Calculated properties

Compound, Symmetry, System, Method, Result, measured
As2 Ge2 Se5, "P-3m1, no. 164", -, r2SCAN+rVV10, shear modulus 28 GPa; Young's modulus 69 GPa, -
O3 Te1 Tl2, "P2_1/c, no. 14", -, r2SCAN+rVV10, net magnetic moment 0.00 μB per atom, -
1T-NiTe2, "P-3m1, no. 164", orbitals: Ni Te, r2SCAN+rVV10, depth of a free layer's highest filled level below the vacuum's 4.60 eV; step in the vacuum level across a free layer 0.00 eV; theoretical excess of a free layer's band gap over the crystal's 0.00 eV; net moment of a free layer 0 μB per nm²; exfoliation energy 36.0 meV/Å², -
ZrPtCu4, F-43m, -, DFT-r2SCAN, bulk modulus 184 GPa, -
1T-TaTe2, P-3m1, -, r2SCAN+rVV10, density 8.83 g/cm³; energy above competing phases 39 meV/atom; cohesive energy 4.84 eV/atom; states at Fermi level 0.59 per eV per atom, TaTe2 (C2/m): density = 9.4 g/cm³
La3Nd2Sn4, P21/c, (30-2) surface, r2SCAN+rVV10, surface energy 1.05 J/m², -
In1 Ru3 V2, "P-3m1, no. 164", (0001) slab, DFT-r2SCAN, surface energy 1.75 J/m², -
In1 Mg2 N4 Sb1, "Pc, no. 7", -, DFT-HSE06, theoretical least direct gap 2.37 eV; theoretical band gap with spin-orbit coupling 2.37 eV, -
As1 Nb1 Ni1, "Pnma, no. 62", "(112) slab, spin-unpolarized", DFT-r2SCAN, surface energy 1.45 J/m², -
Au2 S2 Sn1 Te1, "Imm2, no. 44", (100) slab, r2SCAN+rVV10, surface energy 0.26 J/m², -
Si2 Sr1, "P-3m1, no. 164", -, r2SCAN+rVV10, net magnetic moment 0.00 μB per atom, -
P2 Sr2 Zn1, "Cmc2_1, no. 36", -, r2SCAN+rVV10, bulk modulus 52 GPa, -
Ge1 Ni1 O2, "P2_1/c, no. 14", (100) slab, r2SCAN+U, surface energy 0.07 J/m², -
Al1 Ca1 Mg11, "C2/m, no. 12", interstitial H (H_i), DFT-r2SCAN, binding energy of one added H atom 0.11 eV; volume that one added H atom takes up 1.4 Å³; change of the cell's net moment with one H atom added 0.00 μB, -
Nb2 Ru5 Si3, "R-3m, no. 166", -, DFT-r2SCAN, volume 13.8 Å³ per atom, -
Al1 B2 Lu1 O6, "R-3, no. 148", -, DFT-HSE06, volume 9.5 Å³ per atom, -
Ta18PtGe11, C2, (31-1) surface, DFT-r2SCAN, surface energy 1.90 J/m², -
Ti, "Pm-3n, no. 223", spin-unpolarized, DFT-r2SCAN, volume 17.4 Å³ per atom, Ti (P63/mmc): volume = 17.64 Å³/atom (diffraction)
Sc5 Si4, "Cmce, no. 64", (401) slab, DFT-r2SCAN, surface energy 1.53 J/m², -
B1 O3 P1 Sr3, "P6_3/mmc, no. 194", -, "PBEsol, at the ground state's structure", estimated depth of Ce³⁺'s 5d level below the conduction band 0.44 eV, -
Co1 Fe3, "P4/mmm, no. 123", neutral Co-site vacancy (V_Co), DFT-r2SCAN, change of the net moment by a vacancy -1.64 μB, -
Cu3 Mg1, "Pmmn, no. 59", (021) slab, DFT-r2SCAN, surface energy 1.35 J/m², -
A15 V3Co, -, "(210) slab, spin-unpolarized", DFT-r2SCAN, work function 4.25 eV, -
In1 Sn6 Te8, "R-3, no. 148", (0001) slab, RPBE, adsorption energy of H by RPBE -0.01 eV; adsorption energy of OH by RPBE 0.18 eV; adsorption energy of H less that of OH by RPBE -0.19 eV, -
Bi4SeS5, C2/m, -, a fit to the RPA's screening (on r2SCAN's bands), inverse range of the screening 1.16 Å⁻¹, -
CaCu6O8, Fm-3m, interstitial P, DFT-r2SCAN, volume that one added P atom takes up 59.3 Å³; change of the cell's net moment with one P atom added -3.73 μB, -
Dy6 Ir1 O12, "R-3, no. 148", -, r2SCAN+rVV10, density 8.91 g/cm³; energy above competing phases -31 meV/atom, -
Ba3 Dy4 O9, "R32, no. 155", -, DFT-r2SCAN, formation energy -3.48 eV per atom, -
As2 Te1 Y3, "P-3m1, no. 164", interstitial O (O_i), r2SCAN+rVV10, binding energy of one added O atom 3.60 eV; volume that one added O atom takes up 12.8 Å³; change of the cell's net moment with one O atom added 0.00 μB, -
ordered MgTe0.75S0.25, "Pmm2, no. 25", Bi-on-Te substitution (Bi_Te), "the study of a defect (r2SCAN+rVV10, against HSE06's band edges)", "defect's formation energy in mid-gap, under the growth that favours it 1.20 eV; defect's formation energy in mid-gap on its cheapest site, under the growth that favours it 1.20 eV", -
Al8 Fe4 Tb1, "I4/mmm, no. 139", -, DFT-r2SCAN, formation energy -0.38 eV per atom, -
Cd1 Li1 Na1 O2, "P3m1, no. 156", -, DFT-r2SCAN, density 4.69 g/cm³; energy above competing phases 54 meV/atom; cohesive energy 3.35 eV/atom, -